Simulation summary

compound; space group; case; functional; remark; result; experiment
CaSi4O9; C2/m; (100) surface; DFT (r2SCAN); -; surface energy 0.51 J/m²; -
VGa2Al; I-4m2; (111) surface; r²SCAN+rVV10; -; surface energy 1.82 J/m²; -
CuAlF6; R-3; gap: HSE06, wavelength: 589, thickness: 500; r²SCAN+rVV10 with independent particles and HSE06's gap; -; "polarization anisotropy of the absorption onset 0.00 eV; linear absorption coefficient at a wavelength of 589 nm 0.00 per μm; photovoltaic efficiency limit for an absorber thickness of 500 nm 0.1 %; ion-clamped dielectric constant within the independent-particle approximation (IPA) 2.76; Abbe no. 14.7"; -
Sr12Ti10GeSiO36; P2/m; -; DFT (r2SCAN); -; mean atomic volume 11.7 Å^3/atom; -
MgS; P63/mmc; -; hybrid DFT (HSE06); -; calculated Eg 4.10 eV; -
NdHfSbO6; P312; -; hybrid DFT (HSE06); 4f levels left out; "calculated smallest direct gap 5.42 eV; calculated SOC-corrected band gap 5.23 eV"; -
K2SrCu2Ge2Se6; C2; -; DFT (r2SCAN); -; net magnetization 0.00 μB/atom; -
Bi2ZnTiMoO9; Cm; (010) surface; r²SCAN+rVV10; -; "ionization energy (IE) calculated with a semilocal XC functional 9.28 eV; electron affinity Eea calculated with a semilocal XC functional 7.38 eV"; -
IrSn3; Cmce; -; DFT (r2SCAN); -; "elastic shear modulus 56.8 GPa; Young's modulus of elasticity 143 GPa"; -
BiNb2O6; Pmc2_1; -; DFT (r2SCAN); the magnetic order is undecided; "largest atom-resolved magnetic moment 0.24 Bohr magnetons; magnetisation μ0M 0.09 T; absolute spin polarisation at the Fermi level 91 %; energy advantage of parallel spin alignment over the best alternative arrangement 1 meV per magnetic atom"; -
KY2Bi20Cu12O24Se10; Pmm2; -; r²SCAN+rVV10; -; "mass per unit volume 8.66 g cm⁻³; signed distance to the hull of all other phases (positive above) 59 meV/atom; E_coh per atom 4.07 eV per atom; Fermi-level density of states 0.25 per eV per atom"; -
PrGeBO5; P3_1; -; hybrid DFT (HSE06); 4f levels left out; calculated Eg 6.04 eV; -
Ba3VSe5; Pnma; bands: r2scan, kelvin: 600; r²SCAN+DMFT on the frontier bands at 600 K, paramagnetic; -; long-lived local moment along one axis from paramagnetic DMFT on the frontier bands 1 Bohr magnetons; -
FeRh6B3; Cm; -; DFT (r2SCAN); -; bulk modulus K 245 GPa; -
NH4GeCl3; Pna2_1; -; r²SCAN+rVV10; -; E_f -0.80 eV per atom; -
TlY2BiO7; C2; -; hybrid DFT (HSE06); -; calculated Eg 2.24 eV; -
Li2MgHfZrN4; P2/c; neutral nitrogen vacancy (V_N); DFT (r2SCAN); -; total magnetic moment difference (cell with one vacancy minus perfect cell) 0.00 Bohr magnetons; -
Li3GaF6; Ia-3; -; r²SCAN+rVV10; -; "elastic shear modulus 33 GPa; Young's modulus of elasticity 84 GPa"; -
AgI; I4/mmm; -; HSE06+D3; -; "calculated smallest direct gap 2.38 eV; calculated SOC-corrected band gap 1.43 eV; mass per unit volume 6.79 g cm⁻³; signed distance to the hull of all other phases (positive above) 32 meV/atom"; "AgI (P63mc): band gap 2.8 eV; AgI (wurtzite, P63mc): band gap 2.8 eV (300 K); AgI (β, wurtzite, P63mc): density 5.67 g/cm³"
alpha-AlF3; R-3c; -; evGW0; -; calculated Eg 14.30 eV; band gap 11.0 eV (approximate value)
Hg4BeSe5; I-4; -; the study of doping limits (r²SCAN+rVV10, against HSE06's band edges); -; n-type Fermi-level pinning position below the conduction band edge -0.51 eV; -
CsZr2N3; P6_3/mmc; -; DFT (r2SCAN); -; "mass per unit volume 6.32 g cm⁻³; E_coh per atom 5.83 eV per atom"; -
Ta2NiAl3; R-3m; -; r²SCAN, from the Fermi surface; -; mean plasma frequency 3.53 eV; -
TaMoO4; Pbcn; (001) surface; DFT (r2SCAN); on (001), next to Mo, O and Ta; "ΔE‡_diss(H2*, r²SCAN) 0.60 eV; ΔE‡_diss from H2(g) (r²SCAN) 0.22 eV; r2SCAN saddle-point energy for H2 dissociation 0.22 eV"; -
SrThSc2PtGeN; P4/nmm; -; DFT (r2SCAN); -; mean atomic volume 21.6 Å^3/atom; -
InAl4N5; Pna21; -; hybrid DFT (HSE06); -; mean atomic volume 11.2 Å^3/atom; -
Rb2Te3; Cmc2_1; -; r²SCAN+rVV10; -; "elastic shear modulus 10 GPa; Young's modulus of elasticity 24 GPa"; -
Li2Y(BH4)S2; P3; -; r²SCAN0; -; mean atomic volume 12.5 Å^3/atom; -
Li2TaNbO6; R3; -; DD-r²SCANH with spin-orbit coupling; -; difference between the lowest direct and fundamental band gaps (E_dir − Eg) in DD-r2SCANH 0.08 eV; -
PaAl3; Pm-3m; -; r²SCAN, from the Fermi surface; -; mean plasma frequency 5.94 eV; -
In2Ti4N3; R-3m; -; DFT (r2SCAN); -; signed distance to the hull of all other phases (positive above) 31 meV/atom; -
Nb24As17S10; Cm; -; DFT (r2SCAN); -; "mass per unit volume 7.10 g cm⁻³; signed distance to the hull of all other phases (positive above) 58 meV/atom; E_coh per atom 5.48 eV per atom; Fermi-level density of states 0.21 per eV per atom"; -